Q: What does r2SCAN+D3(BJ) give for trigonal GaAsSiSe [P3m1, No. 156]?
A: The hole effective mass (harmonic mean over directions) is 0.296 m0.

Task: estimate the MS1 result for NbLiCu4 [F-43m] (on the lattice of NbPdCu4).
Answer: D(E) averaged from about 0.2 eV below to about 0.2 eV above E<sub>F</sub> 0.620 states/eV per atom

Task: estimate the DFT-LDA result for monoclinic ZrMoS<sub>4</sub> [Pm, No. 6] (remark: without LO-TO splitting).
Answer: highest Γ-point phonon frequency 391 cm^-1

Q: What does rev-vdW-DF2 give for hexagonal Ag<sub>2</sub>Al [P-62m, No. 189]?
A: The E<sub>f</sub> is -0.1 eV per atom.

Q: What does MVS give for ordered Al0.5In0.5GaNAs [#6]?
A: The calculated band-gap energy is 0.7 eV.

Q: What does DFT (PBEsol) give for rhombohedral RbBaSrO<sub>6</sub>I [R3, No. 146]?
A: The elastic stiffness coefficient c<sub>33</sub> is 97.92 GPa, the elastic stiffness coefficient c<sub>44</sub> is 18.11 GPa, the Voigt-Reuss-Hill Poisson ratio ν<sub>VRH</sub> is 0.296, the polycrystalline P-wave velocity is 3.962 km s⁻¹, the transverse wave speed c<sub>T</sub> in a polycrystalline solid is 2.135 km s⁻¹ and the elastic Debye temperature θ<sub>D</sub> is 269.6 K.

Task: estimate the r2SCAN+rVV10 result for monoclinic PdGeS<sub>4</sub> [P2/m, No. 10] (remark: without LO-TO splitting).
Answer: highest Γ-point phonon frequency 362 cm^-1

Task: estimate the PBEsol0 result for tetragonal ZrSn<sub>2</sub>GeO<sub>8</sub> [I-4, No. 82].
Answer: calculated band-gap energy 4.9 eV

Q: What does DFT (PBEsol) give for tetragonal Cs<sub>2</sub>NbOF<sub>5</sub> [I4mm, No. 107]?
A: The static dielectric constant κ is 8.

Q: What does DFT (PBEsol) give for wolframite-type GaTaO<sub>4</sub>?
A: The calculated minimum direct band gap is 3.676 eV.

Task: estimate the r2SCAN+rVV10 result for trigonal Zn<sub>6</sub>SSe<sub>4</sub>Te [P3m1, No. 156].
Answer: E<sub>f</sub> -0.8 eV per atom

Q: What does r2SCAN meta-GGA give for tetragonal Sr<sub>5</sub>Sb<sub>2</sub>OTe [P4/mmm, No. 123] (fixed Ba<sub>5</sub>Sb<sub>2</sub>OTe cell)?
A: The average nearest-neighbour interatomic distance is 3.120 Å and the average distance from the Sr site to the atoms in its nearest-neighbour shell is 3.276 Å.

Q: What does rev-vdW-DF2 give for monoclinic Zr<sub>3</sub>S<sub>4</sub>Se<sub>2</sub> [C2/m, No. 12]?
A: The E<sub>f</sub> is -1.6 eV per atom.

Q: What does HSE06 hybrid DFT give for tetragonal Ti<sub>2</sub>ZnSn [P4/mmm, No. 123]?
A: The elastic Debye temperature θ<sub>D</sub> is 425.9 K.

Task: estimate the vdW-DF-cx result for CaAg2InS4 [I-42m].
Answer: D(E) averaged from about 0.2 eV below to about 0.2 eV above E<sub>F</sub> 0.152 states/eV per atom

Task: estimate the DFT (PBEsol) result for trigonal CsNaMg<sub>2</sub>Sb<sub>2</sub> [P-3m1, No. 164] (fixed CsNaCd<sub>2</sub>Sb<sub>2</sub> cell).
Answer: wavenumber of the lowest-lying optical phonon at the Brillouin zone centre (negative if imaginary) 45.60 cm^-1

Q: What does WC give for orthorhombic CaPtPb<sub>2</sub>O<sub>6</sub> [Cmmm, No. 65] (ε_[100] = +1.5%, uniaxial) (remark: doubtful: the average over energy may be far from the value at the Fermi level itself, and can even change the other way)?
A: The D(E) averaged from about 0.2 eV below to about 0.2 eV above E<sub>F</sub> is 0.269 states/eV per atom.

Task: estimate the DFT (PBEsol) result for orthorhombic TaV<sub>3</sub>CN [Imm2, No. 44].
Answer: E<sub>f</sub> -0.7 eV per atom

Task: estimate the HISS result for Li2Si [R-3m].
Answer: V/N 17 Å³ per atom

Q: What does SOGGA11 give for Y2TaNbO8 [P2] (remark: doubtful: this method may have relaxed the cell to another structure than the given one)?
A: The maximum zone-centre vibrational frequency of the computational cell is 788.1 cm^-1 and the formation energy referenced to the P2/c phases of YTaO<sub>4</sub> and YNbO<sub>4</sub> is 1.641 meV/atom.

Q: What does DFT (PBEsol) give for trigonal Pb<sub>4</sub>Cd<sub>2</sub>Se<sub>5</sub>Te [P-3m1, No. 164]?
A: The V/N is 27 Å³ per atom.

Task: estimate the DFT (PBEsol) result for tetragonal Zn<sub>5</sub>SSe<sub>4</sub> [I4/mmm, No. 139].
Answer: V/N 18 Å³ per atom

Task: estimate the MACE-MPA-0 (machine-learned potential) result for rhombohedral Al<sub>3</sub>B<sub>2</sub>P<sub>4</sub>Sb [R3m, No. 160] (fixed Al<sub>3</sub>B<sub>2</sub>As<sub>4</sub>Sb cell).
Answer: wavenumber of the lowest-lying optical phonon at the Brillouin zone centre (negative if imaginary) 52.26 cm^-1

Q: What does AM05 give for TlSe-type KInS<sub>2</sub> [I4/mcm, No. 140]?
A: The E<sub>f</sub> is -0.9 eV per atom.

Q: What does optB86b-vdW give for trigonal TiPt<sub>2</sub>Se<sub>6</sub> [P-3m1, No. 164] (at p = 4 GPa)?
A: The D(E) averaged from about 0.2 eV below to about 0.2 eV above E<sub>F</sub> is 0.289 states/eV per atom.

Q: What does vdW-DF3-opt1 give for SnSe3 [P4/mmm] (remark: doubtful)?
A: The wavenumber of the lowest-lying optical phonon at the Brillouin zone centre (negative if imaginary) is 53.96 cm^-1.

Task: estimate the DFT (PBEsol) result for β-SrCN<sub>2</sub> [R-3m, No. 166].
Answer: calculated band-gap energy 3.2 eV

In experiments on unstrained CaF2 (fluorite, Fm-3m), the smallest direct gap is 11.7 eV (single crystal, Γ15-Γ1 interband transition, above exciton peak, reflection spectra).
Q: What does GW (G0W0@r2SCAN) give for cubic CaF<sub>2</sub> (ε_[111] = -1.5%, uniaxial)?
A: The calculated minimum direct band gap is 11.17 eV.

Measurements on unstrained ZrCo2 (Fd-3m) find a volume of 13.89 Å³/atom (diffraction).
Q: What does DFT (PBEsol) give for C15 ZrCo2 [Fd-3m] (-0.8% uniaxial strain along [001])?
A: The V/N is 13 Å³ per atom.

Q: What does AM05 give for YSc2InN [P4/mmm]?
A: The D(E) averaged from about 0.2 eV below to about 0.2 eV above E<sub>F</sub> is 0.459 states/eV per atom.

Task: estimate the PET-MAD-S 1.6 (machine-learned potential) result for TaVMoRu [P4mm] (+1.5% biaxial strain in the (100) plane) (remark: without LO-TO splitting).
Answer: highest Γ-point phonon frequency 272 cm^-1

Task: estimate the TM result for tetragonal CaFeMnP<sub>2</sub> [I-4m2, No. 119].
Answer: V/N 14 Å³ per atom